Calculated properties

Compound & Symmetry & Case & Theory & Cell volume per atom [Å³ per atom] & measured \\
\hline
3R-NbSe2 & R3m & -1% biaxial strain in the (0001) plane & BEEF-vdW & 23.1 & unstrained NbSe2 (R3m): volume = 21.62 Å³/atom (diffraction) \\
rhombohedral YZrPSe & R3m & - & LDA & 20.3 & - \\
VAu & Cmmm & - & r2SCAN & 15.3 & - \\
Ag2In4Ni2Bi3Sb & C2 & - & BEEF-vdW & 23.9 & - \\
monoclinic Cu$_{10}$InSn intermetallic & C2/m & -0.8% biaxial strain in the (010) plane & HSE12s & 13.7 & - \\
YNbO4 & I41/amd & - & optPBE-vdW & 14.9 & YNbO4 (C2/c): volume = 12.22 Å³/atom (diffraction) \\
SiS2 & P3221 & - & LDA & 20.2 & SiS2 (I-42d): volume = 21.34 Å³/atom (diffraction) \\
ZnAl2Se4 & I-42m & - & LDA & 23.0 & ZnAl2Se4 (I-4): volume = 23.58 Å³/atom (diffraction) \\
orthorhombic yttrium scandium gallium nitride Y$_3$Sc$_2$GaN$_6$ & Cmmm & - & r2SCAN & 13.0 & - \\
MgMoN2 & P63/mmc & -4.5% biaxial strain in the (10-10) plane & optB88-vdW & 9.1 & unstrained MgMoN2 (P63/mmc): volume = 9.68 Å³/atom (298 K, diffraction) \\
orthorhombic barium scandium oxide Ba$_2$ScO$_3$ & Immm & +0.75% uniaxial strain along [001] & HSE06 & 18.4 & - \\
monoclinic La$_4$Ga$_4$SeS & C2/m & - & HSE06 & 25.2 & - \\
tetragonal SrPtGe$_2$Si & I4mm & - & r²SCAN+rVV10 & 19.7 & - \\
rhombohedral ordered In$_{0.25}$Al$_{0.75}$N & R3m & - & r2SCAN & 11.6 & - \\
monoclinic tin tantalum niobium oxide SnTaNbO$_6$ & Cm & -1% biaxial strain in the (001) plane & PBEsol & 14.3 & - \\
hexagonal Hf$_4$SnC$_2$Se & P$\bar{6}$m2 & - & r2SCAN & 16.6 & - \\